DFT results

* Mo2S3Se (Cm): rev-vdW-DF2 volume 18.4 Å³/atom
* Pt2GeSi, thin film exposing the (010) face, thickness ≈ 12 Å, indices referred to the ordered cell, Pd substituted for the outermost Ge: GGA-PBE work function 4.80 eV
* GdInN2 (R-3m), (11-20) surface, 3.5 Å film: GGA-PBE mean distance to the nearest neighbour 2.157 Å, distance between the film's outermost nuclei 1.712 Å, shortest distance between two atoms 2.141 Å
* LiGaTe2 (P-4m2): PET-OMat-S (machine-learned potential) volume 30.4 Å³/atom
* FePd (P63/mmc): GGA-PBEsol density of states within about 0.4 eV of the Fermi level 0.966 states/eV per atom, spin polarisation near the Fermi level -62.03 %, largest spin moment on one atom 2.840 μB; vs expt.: FePd (CuAuI type, P4/mmm): ordered moment 2.85 μB (for Fe)
* Sb4Se3S3, two-dimensional (2D) nanosheet: HSE06@PBE ionization energy 5.60 eV
* Cd4SSe3 (Cm), (010) face, 10.8 Å slab: GGA-PBE ionization energy 5.81 eV
* MnCoAs (P4/nmm), (100) face, 3.6 Å slab: GGA-PBEsol mean distance to the nearest neighbour 2.396 Å, distance between the film's outermost nuclei 2.372 Å, shortest distance between two atoms 2.349 Å
* Bi2O2Se (I4/mmm), (100) surface, 5.8 Å film: PET-OMAD-S (machine-learned potential) surface energy 0.89 J/m2
* TiHfCN (R-3m), neutral C vacancy, 32-atom supercell, referenced to the pure elements: r²SCAN (remark: doubtful: it includes the strain energy of another functional's geometry) defect formation energy 1.68 eV
* Si3GeO8 (C2): GGA-PBE theoretical band gap 4.65 eV
* ScGaS3 (P3m1), sheet, 1 layer: DFT-LDA (remark: doubtful: it includes the strain energy of another functional's geometry) energy of formation -1.35 eV/atom
* InGa2Al2P5 (R3m), (11-20) face, 7.8 Å slab: GGA-PBEsol surface energy 0.82 J/m2
* ThGeTe (I4/mmm), (100) face, 8.3 Å slab: r²SCAN+SOC (remark: doubtful) density of states within about 0.2 eV of the Fermi level 0.221 states/eV per atom
* beta-GaS: HSE06@PBE theoretical smallest direct gap 2.541 eV; vs expt.: smallest direct gap 2.79 eV (powder, diffuse reflectance)
* Na2TaNbO6 (R3), neutral Nb vacancy, 40-atom simulation cell: RPBE net spin moment of the cell 5 μB, largest spin moment on one atom 0.671 μB